Se1 Te1 Zn2 [P-4m2] by DFT (PBEsol) (remark: without LO-TO splitting) => highest-frequency Γ mode without LO–TO splitting 195 1/cm
Al5 Rh4 Ta1 [P4/mmm] by DFT (PBEsol) (remark: without LO-TO splitting) => highest-frequency Γ mode without LO–TO splitting 404 1/cm
N3 O1 S2 Y6 [C2/m] by DFT (r2SCAN) (remark: without LO-TO splitting) => highest-frequency Γ mode without LO–TO splitting 441 1/cm
Al2 As1 Ga2 N3 [Pmm2] by DFT (PBEsol) (remark: without LO-TO splitting) => highest-frequency Γ mode without LO–TO splitting 642 1/cm
Ag1 Cu3 Ru2 [Amm2] by PET-OMat-S (machine-learned potential) (remark: without LO-TO splitting) => highest-frequency Γ mode without LO–TO splitting 223 1/cm
GeSi3 [Fmm2] by DFT (PBEsol) (remark: without LO-TO splitting) => highest-frequency Γ mode without LO–TO splitting 500 1/cm; vs experiment: Si0.75Ge0.25 (diamond-type random alloy, Fd-3m): highest zone-centre phonon = 502 cm⁻¹ (film, 300 K, Raman scattering)
Ga2 Pd1 Ru1 Ti2 [P-6m2], at 12 GPa by HSEsol (remark: without LO-TO splitting) => highest-frequency Γ mode without LO–TO splitting 352 1/cm
Ag1 Au2 Zn1 [P4/mmm], at 6 GPa by DFT (r2SCAN) (remark: without LO-TO splitting) => highest-frequency Γ mode without LO–TO splitting 186 1/cm
RuNO2F6 [Cmmm], at 6 GPa by r²SCAN+D3(BJ) (remark: without LO-TO splitting) => highest-frequency Γ mode without LO–TO splitting 2464 1/cm
Ag1 Al1 Ta1 [Imma] by PET-OMat-S (machine-learned potential) (remark: without LO-TO splitting) => highest-frequency Γ mode without LO–TO splitting 458 1/cm
fluorite-type NiSi2, +2% uniaxial strain along [110] by optB88-vdW (remark: without LO-TO splitting) => highest-frequency Γ mode without LO–TO splitting 312 1/cm
Al6 As3 P2 Sb1 [P3m1] by GFN1-xTB (tight binding) (remark: without LO-TO splitting) => highest-frequency Γ mode without LO–TO splitting 420 1/cm
Au1 Bi1 Te2 [R-3m] by DFT (PBEsol) (remark: without LO-TO splitting) => highest-frequency Γ mode without LO–TO splitting 123 1/cm
GdScCu2O2Te2 [P4mm] by MACE-MPA-0 (machine-learned potential) (remark: without LO-TO splitting) => highest-frequency Γ mode without LO–TO splitting 455 1/cm
Cu2 Ga1 Ti1 [P6_3/mmc] by DFT (PBEsol) (remark: without LO-TO splitting) => highest-frequency Γ mode without LO–TO splitting 265 1/cm
Fe1 Mn1 Ru4 Zr2 [I4/mmm] by DFT (PBEsol) (remark: without LO-TO splitting) => highest-frequency Γ mode without LO–TO splitting 274 1/cm